Calculated properties

With r2SCAN, we obtain for a (100)-oriented RuGeS surface [#31] (4.5 Å thick layer) a work function of 4.55 eV.
With PBE, we obtain for a (100)-oriented rutile VO2 surface (6.8 Å thick layer) a work function of 5.49 eV. In the lab, VO2 (P21/c) shows a work function of 4.81 eV.
With r2SCAN, we obtain for a (010)-oriented TiSi surface [#65] (8.2 Å thick layer) a work function of 3.54 eV.
With PBE, we obtain for a (111) slab of Pd (≈9 Å thick, Pd → Ag substitution at the outermost Pd sites) a work function of 4.65 eV.
Calculations on a (010) slab of nisbite (NiSb2) (12.8 Å thick layer) with PBE yield a work function of 4.49 eV.
With PBE+D3(BJ), we obtain for a nanosheet of Ge2P2Te [#164] (3 monolayers) a work function of 5.04 eV.
With PBE, we obtain for a (111) slab of CeSn3 (≈8 Å thick, Ce → Y substitution at the outermost Ce sites) a work function of 3.95 eV.
Calculations on a (100)-oriented ordered Zr0.5Ti0.5N surface [#12] (20.0 Å thick layer) with PBE yield a work function of 2.55 eV.
With PBEsol+U, we obtain for a (001)-oriented Ba2CuO3 surface [#71] (19.4 Å thick layer) a work function of 1.75 eV.
With PBE, we obtain for a (010)-oriented CoNiGeSi surface [#26] (5.9 Å thick layer) a work function of 4.29 eV.
With PBEsol, we obtain for a substitutional P impurity at the Te site (P_{Te}) (site 5 of 6) in a sheet of InSb3Te6 (x_P = 16.7%) (remark: doubtful) a work function of 5.11 eV.
With PBE, we obtain for a (001)-oriented InBeN surface [#64] (10.1 Å thick layer) a work function of 4.33 eV.
Calculations on the (110) surface of Al [Fm-3m] (14.2 Å film) with vdW-DF-cx yield a work function of 3.91 eV. Experiment gives it a work function of 4.28 eV (fcc, (110) face).
With RPBE, we obtain for the (110) surface of MoOS [F-43m] (9.8 Å film) a work function of 4.45 eV.
With BLYP, we obtain for a (11-20)-oriented Pb4SnS2Te3 surface [#166] (6.6 Å thick layer) a work function of 3.74 eV.
Calculations on a nanosheet of WAsBr [#186] (3 monolayers) with r²SCAN+rVV10 (remark: doubtful) yield a work function of 6.05 eV.
With PBE+D3(BJ), we obtain for a nanosheet of TaAsBr [#160] (1-layer-thick film) (remark: doubtful) a work function of 3.87 eV.
With PBEsol, we obtain for the (0001) surface of Sr3CrN3 [P63/m] (13.0 Å film) (remark: doubtful: a reported test of magnetic order or of stability may not show what is said of it) a work function of 2.51 eV.
With PBE, we obtain for a (001)-oriented FePtSi2 surface [#4] (14.0 Å thick layer) (remark: doubtful) a work function of 4.96 eV.
Calculations on a (100)-oriented NbP2 surface [#12] (15.4 Å thick layer) with PBEsol yield a work function of 3.71 eV.
With PBE, we obtain for a (001)-oriented C49 HfGe2 surface (9.4 Å thick layer) a work function of 4.21 eV.
With PBE, we obtain for a (010)-oriented Ti2NbN3 surface [#71] (6.5 Å thick layer) a work function of 2.86 eV.
With r2SCAN, we obtain for a (010)-oriented InSn surface [#67] (4.6 Å thick layer) a work function of 4.15 eV.
With PBEsol+D3(BJ), we obtain for a (110) slab of AlSb (≈8 Å thick, Sb → P substitution at the outermost Sb sites) a work function of 5.03 eV.
With PBE, we obtain for a nanosheet of NbSe2 [#194] (3 monolayers) a work function of 5.61 eV. In experiments on NbSe2 (P63/mmc), the work function is 5.9 eV.
Calculations on a sheet of TiOBr [Pmmn] (2 layers) with r²SCAN+D3(BJ) yield a work function of 4.83 eV.
With HSE06, we obtain for a (11-20) film of TaN (about 10 Å thick, with V for the outermost Ta) (remark: doubtful: this k-mesh is coarse for a metal) a work function of 3.63 eV.
Calculations on a (0001)-oriented ordered In0.25Al0.75 surface [#194] (7.7 Å thick layer) with PBE yield a work function of 3.87 eV.
With PBEsol, we obtain for a (11-20)-oriented Hf2ZrCN surface [#160] (6.5 Å thick layer) a work function of 3.38 eV.
Calculations on a (001)-oriented B1 HfN surface (6.7 Å thick layer) with PBE yield a work function of 1.80 eV. Measurements on HfN (Fm-3m) find a work function of 3.7 eV.
With PBEsol, we obtain for a (001)-oriented TaP4 surface [#15] (5.5 Å thick layer) a work function of 4.91 eV.
With r2SCAN, we obtain for a (100)-oriented ordered Hf0.5Zr0.5Si surface [#11] (15.9 Å thick layer) a work function of 3.54 eV.